BaSe (R3m) by DFT (PBEsol) (remark: without LO-TO splitting) => highest-frequency Γ mode without LO–TO splitting 144 1/cm [measured: BaSe (Fm-3m): highest zone-centre phonon = 100 cm⁻¹ (infrared reflection TO mode)]